Simulation summary

| crystal | symmetry | system | lab value | functional | remark | result |
|---|---|---|---|---|---|---|
| GeO | P4/nmm | - | - | rev-vdW-DF2 | - | calculated band gap 1.07 eV |
| Ru-Rh-Co compound RuRh2Co2 | I4/mmm | - | - | MACE-MPA-0 (machine-learned potential) | - | formation energy 0.07 eV/atom |
| half-Heusler NbCoSn | - | - | - | GW (G0W0 from PBE) | - | calculated band gap 0.91 eV |
| lanthanum antimonide La5Sb3 | P63/mcm | - | - | PBE | - | volume 33.0 Å³/atom |
| B1 ScN | - | - | ScN (Fm-3m): highest zone-centre phonon 340.7 cm⁻¹ (film, spectroscopic ellipsometry) | PBE | without LO-TO splitting | highest zone-center phonon frequency 292 cm-1 |
| HfZrTi2O8 | Pm | - | - | MACE-MPA-0+D3(BJ) (machine-learned potential) | - | volume 11.6 Å³/atom |
| Ge4SSe3 | Pm | (001) in-plane biaxial strain of +0.5% | - | rev-vdW-DF2 | - | volume 23.1 Å³/atom |
| SnGeO2 | Imma | - | - | vdW-DF-C09 | - | formation energy -1.33 eV/atom |